Task: estimate the r2SCAN result for PdNi₂InSb (space group P3m1, #156) ((0001) biaxial strain, ε = +1%).
Answer: volume per atom 16.6 Å^3/atom

Q: What does r2SCAN give for PdCu₄Mg₃Zn (space group Fmm2, #42)?
A: The volume per atom is 14.3 Å^3/atom.

Q: What does rVV10 give for C₁₀H₅FN₂ (space group P1̄, #2)?
A: The volume per atom is 11.0 Å^3/atom.
Experiment gives it a volume of 11.77 Å³/atom (293 K, diffraction).

Task: estimate the PET-OMat-S+D3(BJ) (machine-learned potential) result for C₆H₈Cl₆Cu₂N₄ (space group P1̄, #2) (remark: not the ground state).
Answer: volume per atom 12.6 Å^3/atom
Measurements on C6H8Cl6Cu2N4 (P-1) find a volume of 13.16 Å³/atom (293 K, diffraction).

Task: estimate the r2SCAN result for W₂TiTa₂C₅ (space group R3m, #160).
Answer: volume per atom 10.7 Å^3/atom

Q: What does MACE-MPA-0 (machine-learned potential) give for Fe₅RuPd₄ (space group Cmmm, #65)?
A: The volume per atom is 13.8 Å^3/atom.

Task: estimate the MACE-MPA-0 (machine-learned potential) result for AgCu₂I₄ (space group P4̄2m, #111) ((110) biaxial strain, ε = -1%).
Answer: volume per atom 33.2 Å^3/atom

Q: What does GAM give for Al₆N₂P₃As (space group P3m1, #156) (at p = 4 GPa)?
A: The volume per atom is 16.7 Å^3/atom.

Q: What does r2SCAN give for UCo2Ge2 (space group I4/mmm) (remark: doubtful)?
A: The volume per atom is 16.0 Å^3/atom.
Measurements on it find a volume of 15.81 Å³/atom (diffraction).

Q: What does r2SCAN+D3(BJ) give for CTe₂ (space group Cmce, #64) (at p = 0.5 GPa)?
A: The volume per atom is 32.2 Å^3/atom.

Q: What does PBEsol+D3(BJ) give for MgHg₂S₃ (space group Cc, #9)?
A: The volume per atom is 23.9 Å^3/atom.

Q: What does PBEsol give for Ga2SeTe2 (space group Imm2)?
A: The volume per atom is 28.8 Å^3/atom.

Task: estimate the rVV10 result for ordered CdS₀.₅Se₀.₅ (space group R3m, #160).
Answer: volume per atom 22.9 Å^3/atom

Task: estimate the r2SCAN result for Cd₆ZnS₂Se₅ (space group R3m, #160).
Answer: volume per atom 27.0 Å^3/atom

Q: What does HISS give for Ta₂MnPt₉ (space group P4/mmm, #123)?
A: The volume per atom is 15.3 Å^3/atom.

Q: What does r2SCAN+rVV10 give for Na2MnF6 (space group P-31m) (no spin)?
A: The volume per atom is 11.9 Å^3/atom.

Task: estimate the HSE06 result for ScNiC₂ (space group P4/nmm, #129).
Answer: volume per atom 10.1 Å^3/atom

Q: What does SevenNet-0 (machine-learned potential) give for Ag₇Cu (space group Fm3̄m, #225)?
A: The volume per atom is 17.4 Å^3/atom.

Task: estimate the rVV10 result for C₇H₄I₂Se (space group P2₁/m, #11).
Answer: volume per atom 15.6 Å^3/atom

Task: estimate the r2SCAN result for Mg₂BeCd₃Te₆ (space group P3m1, #156).
Answer: volume per atom 32.7 Å^3/atom

Q: What does rev-vdW-DF2 give for HfSn₂PtS₈ (space group P2/m, #10)?
A: The volume per atom is 22.1 Å^3/atom.

Task: estimate the r2SCAN result for Pb₃CdS₄ (space group P4/mmm, #123).
Answer: volume per atom 25.3 Å^3/atom

Q: What does PBEsol give for HgCoC4N4Se4 (space group I-4) (-0.8% biaxial strain in the (001) plane) (remark: doubtful: it relaxed to a cell whose proportions differ from the given one's by over 8%)?
A: The volume per atom is 21.5 Å^3/atom.
As measured, unstrained HgCoC4N4Se4 (I-4) has a volume of 21.00 Å³/atom (213 K, diffraction).

Q: What does r2SCAN give for RuCoNiSi₆ (space group Imm2, #44) (at p = 9 GPa)?
A: The volume per atom is 12.8 Å^3/atom.

Q: What does EAM (force field) give for Ni₅Ag₃ (space group Pmm2, #25)?
A: The volume per atom is 13.8 Å^3/atom.

Q: What does PBEsol give for ordered PbMgS₀.₅Se₁.₅ (space group P4mm, #99) ((110) biaxial strain, ε = +3%)?
A: The volume per atom is 25.3 Å^3/atom.

Task: estimate the r2SCAN result for Cs-I.
Answer: volume per atom 123.3 Å^3/atom
As measured, it has a volume of 110.45 Å³/atom (5 K, diffraction).

Task: estimate the r2SCAN result for In₂TiF₆ (space group C2/m, #12).
Answer: volume per atom 17.5 Å^3/atom

Task: estimate the HSE06 result for Ag₂Te (space group Cmcm, #63) (remark: doubtful: it relaxed to a cell whose proportions differ from the given one's by over 8%).
Answer: volume per atom 28.4 Å^3/atom
In the lab, Ag2Te (P21/c) shows a volume of 22.56 Å³/atom (297 K, diffraction).

Task: estimate the PET-MAD-S 1.6 (machine-learned potential) result for Pt₃AuBi₈ (space group R3̄, #148).
Answer: volume per atom 26.4 Å^3/atom

Q: What does PBEsol give for FeRuZn₆ (space group Cmcm, #63)?
A: The volume per atom is 13.0 Å^3/atom.

Q: What does EAM (force field) give for Co₄Ni (space group Immm, #71) ((100) biaxial strain, ε = -1.6%)?
A: The volume per atom is 11.4 Å^3/atom.